First-principles data

- post-perovskite CaPtO3: PBE length of lattice vector a 3.183 Å, unit-cell edge length b 9.994 Å, unit cell dimension c 7.426 Å; vs experiment: a = 3.126, b = 9.92, c = 7.351 Å (on the paper's own axes)
- WMoN2 (space group Pmm2), bismuth-for-tungsten substitution (BiW), 1 of 8 replaced: PBEsol length of lattice vector a 2.883 Å, unit-cell edge length b 2.920 Å, unit cell dimension c 4.968 Å, doped-site bond distance d_avg, averaged over the 6 nearest neighbours 2.415 Å, relative change in volume per atom 4.341 %
- BaCu2PAs (space group I4mm), Sn substituting for As, 1 in 5: PBEsol length of lattice vector a 4.124 Å, unit cell dimension c 11.52 Å, doped-site bond distance d_avg, averaged over the 4 nearest neighbours 2.614 Å, relative change in volume per atom 1.404 %
- Ga5As2Sb3 (space group R3m), Ge substituting for Ga (site 4 of 5), 20% Ge: r2SCAN length of lattice vector a 4.271 Å, unit cell dimension c 51.47 Å, doped-site bond distance d_avg, averaged over the 4 nearest neighbours 2.612 Å, relative change in volume per atom 2.486 %
- Th2SiGeO8 (space group I-4m2), boron-for-germanium substitution (BGe), 1 of 4 replaced: r2SCAN length of lattice vector a 7.178 Å, unit cell dimension c 6.366 Å, doped-site bond distance d_avg, averaged over the 4 nearest neighbours 1.489 Å, relative change in volume per atom -1.993 %
- YScSi2O7 (space group C2): PBEsol length of lattice vector a 6.690 Å, unit-cell edge length b 8.672 Å, unit cell dimension c 4.696 Å, ∠(a, c) of the conventional cell 101.6 deg
- LaFeSi (space group P4/nmm), chromium-for-iron substitution (CrFe), 1 of 8 replaced: PBEsol length of lattice vector a 4.054 Å, unit cell dimension c 7.059 Å, doped-site bond distance d_avg, averaged over the 4 nearest neighbours 2.402 Å, relative change in volume per atom 0.786 %
- GeSi5 (space group Imm2): PBEsol length of lattice vector a 3.876 Å, unit-cell edge length b 11.62 Å, unit cell dimension c 5.475 Å, volumetric mass density 2.870 g cm⁻³, average nearest-neighbour interatomic distance 2.361 Å, smallest separation between two non-hydrogen atoms 2.353 Å